When rhombohedral Ga2MgSe4 [R-3m, no. 166] is calculated with rVV10 (remark: without LO-TO splitting), the ω_max(Γ) is 297 cm⁻¹.
When hexagonal HfO4Si [P63mc, no. 186] (on the lattice of TiSiO4) is calculated with PBEsol (remark: without LO-TO splitting), the ω_max(Γ) is 1320 cm⁻¹. Measurements on unstrained HfO4Si (I41/amd) find a highest zone-centre phonon of 1018 cm⁻¹ (Raman spectroscopy).
When trigonal ReSeTe [P3m1, no. 156] (on the lattice of CrSeTe) is calculated with rVV10 (remark: without LO-TO splitting), the ω_max(Γ) is 185 cm⁻¹.
When CaZnGa6 [P4/mmm] is calculated with r²SCAN (remark: without LO-TO splitting), the ω_max(Γ) is 208 cm⁻¹.
When tetragonal Cl4K2Te [I4/mmm, no. 139] is calculated with r²SCAN (remark: without LO-TO splitting), the ω_max(Γ) is 259 cm⁻¹.
When trigonal AuCoCu [P3m1, no. 156] is calculated with EAM (force field) (remark: without LO-TO splitting), the ω_max(Γ) is 234 cm⁻¹.
We ran PET-MAD-S 1.6 (machine-learned potential) on orthorhombic HfInTi2 [Pmmm, no. 47] (remark: without LO-TO splitting) and found that its ω_max(Γ) is 216 cm⁻¹.
When rhombohedral AlCdSbSe [R3m, no. 160] (-3% biaxial strain in the (0001) plane) is calculated with r²SCAN (remark: without LO-TO splitting), the ω_max(Γ) is 352 cm⁻¹.
When monoclinic GeO8Pb2Si [C2/m, no. 12] is calculated with PBEsol (remark: without LO-TO splitting), the ω_max(Γ) is 729 cm⁻¹.
We ran PBEsol on tetragonal BaO2 (+3% shear strain between [001] and [110]) (remark: without LO-TO splitting) and found that its ω_max(Γ) is 920 cm⁻¹. Measurements on unstrained BaO2 (I4/mmm) find a highest zone-centre phonon of 843 cm⁻¹ (powder, Raman).
We ran SevenNet-0+D3(BJ) (machine-learned potential) on Ga2PbBr6 [R3] (-4.5% biaxial strain in the (0001) plane, other dimensions held) (remark: without LO-TO splitting) and found that its ω_max(Γ) is 274 cm⁻¹.
We ran PBEsol on orthorhombic AlPt2Sc3 [Immm, no. 71] (-3% biaxial strain in the (001) plane) (remark: without LO-TO splitting) and found that its ω_max(Γ) is 408 cm⁻¹.